Calculated properties

G0W0@HSE06 predicts that monoclinic BBr₃O₇Pb₇ (space group C2/c, monoclinic) (r2SCAN-optimized structure) has a calculated least direct gap of 3.61 eV. HSE06+D3 gives n = 2 Ruddlesden–Popper O₇Sr₃Ti₂ a calculated least direct gap of 3.80 eV. G0W0@r2SCAN predicts that rhombohedral Ag₅IO₆ (space group R-3c, rhombohedral) (r2SCAN-optimized structure) has a calculated least direct gap of 1.23 eV. In experiments on it, the band gap is 1.4 eV (optical). B3LYP gives rock-salt CaTe (space group Fm-3m) a calculated least direct gap of 4.06 eV. G0W0@HSE06 gives triclinic Nb₂S₁₁Tl₄ (space group P-1, triclinic) (structure from r2SCAN with the rVV10 vdW correction) a calculated least direct gap of 2.29 eV. evGW0 predicts that olivine-type GeMg₂Se₄ (r2SCAN-optimized structure) has a calculated least direct gap of 3.34 eV. Experimentally, it has a band gap of 2.02 eV (orthorhombic, single crystal). revPBE+D3 gives olivine Co₂O₄Si (remark: D3 may have made this false) a calculated least direct gap of 0.25 eV. SCAN predicts that B2 ClCs has a calculated least direct gap of 5.90 eV. When ClCs (Pm-3m) is measured, the band gap is 8.1 eV. PBE predicts that Ca4GdO(BO3)3 (space group Cm) has a calculated least direct gap of 3.31 eV. HSEsol predicts that cubic MgS (space group F-43m, cubic) has a calculated least direct gap of 4.45 eV. QSGW gives Hg3AsS4Cl (space group P63mc) (on the r2SCAN structure) a calculated least direct gap of 3.49 eV. r2SCAN+D4 predicts that orthorhombic Cs₂Sb (space group Pnma, orthorhombic) has a calculated least direct gap of 0.64 eV. revPBE gives monoclinic Mn₃S₁₂Sb₄Sm₂ (space group C2/m, monoclinic) (remark: 4f levels left out) a calculated least direct gap of 1.22 eV. Experimentally, it has an optical gap of 1.5 eV. G0W0@r2SCAN, plus r2SCAN's shift by spin-orbit coupling gives α-As₂BaZn₂ (space group Pnma, orthorhombic) (r2SCAN-optimized structure) a calculated least direct gap of 0.88 eV. r2SCANh gives NaSb (space group P21/c) (on the r2SCAN+rVV10 structure) a calculated least direct gap of 1.28 eV. Experimentally, it has a band gap of 0.8 eV (monoclinic, approximate). HSE06 with spin-orbit coupling predicts that PbBiO2Cl (space group Cmcm) (on the r2SCAN structure) has a calculated least direct gap of 2.92 eV. As measured, it has an optical gap of 2.45 eV (at an unstated temperature, by diffuse reflectance, on a powder). DD-r2SCANH predicts that tetragonal Al₁₄Ca₁₂O₃₃ (space group I-4, tetragonal) (r2SCAN-optimized structure) has a calculated least direct gap of 4.93 eV. In the lab, Al14Ca12O33 (C12A7 cage structure, I-43d) shows an optical gap of 5.0 eV (approximate value). LAK gives orthorhombic ClO₃PbV (space group Pnma, orthorhombic) (structure from r2SCAN with the rVV10 vdW correction) a calculated least direct gap of 2.55 eV. As measured, it has a band gap of 2.25 eV (powder, diffuse reflectance). HSE06 predicts that beta-PbO2 (space group P42/mnm) has a calculated least direct gap of 0.41 eV. B3LYP gives perovskite F₃KMg (space group Pm-3m, cubic) a calculated least direct gap of 9.91 eV. r2SCAN0 predicts that monoclinic Cs₂P₂Se₆Sn (space group P2₁/c, monoclinic) has a calculated least direct gap of 3.79 eV. When it is measured, the band gap is 2.06 eV (monoclinic). PBE+U gives Li2WO4 (space group R-3) a calculated least direct gap of 5.25 eV. HSE06+D3 predicts that orthorhombic S₃SnZr (space group Pnma, orthorhombic) has a calculated least direct gap of 1.28 eV. Experiment gives it a band gap of 1.21 eV (powder, optical measurement). HSEsol predicts that La2O2(SO4) (space group C2/c) has a calculated least direct gap of 6.99 eV. Measurements on it find a band gap of 5.3 eV (monoclinic).